DFT results

crystal & space group & system & functional & result & lab value \\
\hline
α-zirconium & - & at 4 GPa & r²SCAN & density of states within about 0.2 eV of the Fermi level 0.839 states/eV per atom; mean Fermi velocity 3.795 10⁵ m/s; Drude plasma energy (mean over directions) 4.185 eV; Drude plasma energy (in the basal plane) 4.030 eV; Drude plasma energy (along c) 4.479 eV; resistivity times mean free path, ρλ (mean over directions) 14.08 10⁻¹⁶ Ω m² & - \\
B2 VRu & - & - & PBEsol & volume 13.1 Å³/atom & volume 13.37 Å³/atom (diffraction) \\
Sc2GaN3 & Immm & - & WC & volume 10.8 Å³/atom & - \\
rock-salt tantalum monocarbide & No. 225 & - & PBE & energy of formation -0.65 eV/atom & formation enthalpy -142 kJ/mol, or -0.736 eV/atom (298 K) \\